Simulation summary

| Compound | Symmetry | System | Method | Remark | Result | observed |
|---|---|---|---|---|---|---|
| O9 Pb3 Sn1 Ti2 | Cm, monoclinic | -3% uniaxial strain along [001] | PBE | - | calculated smallest direct gap 2.253 eV | - |
| Co3 Ge2 | P-6m2, hexagonal | - | LDA | doubtful | cell volume per atom 12.2 A^3/atom | - |
| ordered PbZr0.5Ti0.5O3 | P4mm, tetragonal | - | PBEsol | - | cell volume per atom 13.5 A^3/atom | - |
| ordered Hf0.5Ti0.5N | P-6m2, hexagonal | - | PBE | without LO-TO splitting | maximum zone-center phonon frequency (no LO-TO splitting) 664 cm-1 | - |
| In1 Sb1 Se3 | R3m, rhombohedral | +1.5% biaxial strain in the (0001) plane, other dimensions held | HSEsol | - | calculated electronic band gap 0.80 eV | unstrained In1 Sb1 Se3 (α, orthorhombic): band gap 1.1 eV |
| ordered W0.5Mo0.5S2 | Pmma, orthorhombic | at 1 GPa | GFN1-xTB (tight binding) | - | cell volume per atom 17.0 A^3/atom | - |
| γ-Li2BeSiO4 | - | -0.5% biaxial strain in the (001) plane | PBEsol | - | electron effective mass m* 0.56 m0 | - |
| fluorite-type SrF2 | - | +2.4% biaxial strain in the (110) plane | GW (G₀W₀@PBE) | - | calculated electronic band gap 10.04 eV | - |
| zinc-blende HgSe | F-43m | - | SevenNet-0+D3(BJ) (machine-learned potential) | - | cell volume per atom 29.6 A^3/atom | volume 27.98 Å³/atom (diffraction) |
| Al5 Rh4 Ru1 | P4/m, tetragonal | - | PET-OMat-S (machine-learned potential) | - | elastic tensor component C44 111.0 GPa; VRH Poisson's ratio 0.254; isotropic aggregate VP 6.568 km/s; aggregate shear-wave velocity VS 3.770 km/s; θD from the mean sound velocity 524.0 K | - |
| stannite Cu2CdGeSe4 | - | +1.5% biaxial strain in the (110) plane, other dimensions held | PBE | - | calculated electronic band gap 0.00 eV | unstrained Cu2CdGeSe4 (α, stannite type, I-42m): band gap 1.29 eV |
| C5 Pb2 Si3 | Cm, monoclinic | - | r²SCAN+D3(BJ) | doubtful: it includes the strain energy of another functional's geometry | formation energy 0.46 eV/atom | - |
| ScBa2TaO6 | Amm2 | on the lattice of ScPb2TaO6 | PBEsol | - | calculated smallest direct gap 1.354 eV | unstrained ScBa2TaO6 (Fm-3m): band gap 4.66 eV (powder, diffuse reflectance) |
| antiperovskite Ca3SnO | Pm-3m, cubic | - | r2SCAN | - | formation energy -1.81 eV/atom | - |
| C14 Laves phase NbFe2 | P63/mmc | - | r2SCAN | - | net spin moment 1.43 μB/atom | - |
| LaCo5P3 | Cmcm | - | PBE | - | net spin moment 0.00 μB/atom | - |
| Ge2 Si2 Sr1 | P-3m1, trigonal | - | MACE-MPA-0 (machine-learned potential) | - | lowest q = 0 optical phonon frequency ν_opt (minus sign if imaginary) 46.85 cm-1 | - |
| Cd5SSe4 | R3m | +2% biaxial strain in the (001) plane | PBE | - | electron effective mass m* 0.07 m0 | - |
| Pb5 S4 Se2 Sn1 | C2/m, monoclinic | -1.5% uniaxial strain along [010] | PBE | - | a 22.30 Å; b lattice parameter 4.217 Å; cell length c 7.439 Å; mass per unit volume 7.235 g/cc; mean nearest-neighbor separation 2.994 Å; smallest first-neighbour distance of lead 2.990 Å | - |
| ordered Rb1.5Li0.5O | Pn-3m, cubic | - | MACE-MPA-0 (machine-learned potential) | without LO-TO splitting | maximum zone-center phonon frequency (no LO-TO splitting) 300 cm-1 | - |
| ordered In0.5Ga1.5O3 | Cm, monoclinic | -1% biaxial strain in the (010) plane | PBEsol | - | E_strained − E_unstrained 2.340 meV/atom; average of the two in-plane principal stresses (tension taken as positive) -3.000 GPa | - |
| delta-TaN | Fm-3m, cubic | - | PET-OMAD-S (machine-learned potential) | - | isotropic aggregate VP 6.107 km/s; aggregate shear-wave velocity VS 3.140 km/s; θD from the mean sound velocity 478.7 K | - |
| Ba4 O12 Sn1 Zr3 | P4/mmm, tetragonal | - | MACE-MPA-0 (machine-learned potential) | - | cell volume per atom 15.3 A^3/atom | - |
| RbAu | Pm-3m | -1.5% biaxial strain in the (001) plane | revPBE | - | E_strained − E_unstrained 1.194 meV/atom; average of the two in-plane principal stresses (tension taken as positive) -0.373 GPa | - |
| O3 Pb1 Zr1 | P4mm, tetragonal | - | HSE06@PBE | - | calculated electronic band gap 3.19 eV | - |
| Br4 Pb1 Sn1 | R-3m, rhombohedral | - | rev-vdW-DF2 | - | elastic tensor component C33 18.20 GPa; elastic tensor component C44 7.19 GPa; VRH Poisson's ratio 0.305 | - |
| Mg2CdCaSe4 | Cm | - | PBEsol | without LO-TO splitting | maximum zone-center phonon frequency (no LO-TO splitting) 287 cm-1 | - |
| C1 Si1 | R-3m, rhombohedral | - | GFN1-xTB (tight binding) | - | cell volume per atom 11.7 A^3/atom | C1 Si1 (24-layer polytype, R3m): volume 10.37 Å³/atom (diffraction) |
| SnSiC2 | P-4m2 | -1% biaxial strain in the (100) plane | GW (G₀W₀@PBE) | - | calculated electronic band gap 1.64 eV | - |
| CdHgZnS3 | P3m1 | - | PBEsol | - | formation energy -0.50 eV/atom | - |
| In3 P1 Sb2 | I4/mmm, tetragonal | +0.8% uniaxial strain along [100] | PBE | - | calculated electronic band gap 0.00 eV | - |
| ordered CuIn0.5Ga0.5Se2 | I-4, tetragonal | +2% biaxial strain in the (001) plane, other dimensions held | PBE | - | mean nearest-neighbor separation 2.505 Å; smallest first-neighbour distance of indium 2.670 Å; largest In–ligand distance in the first coordination shell 2.670 Å | - |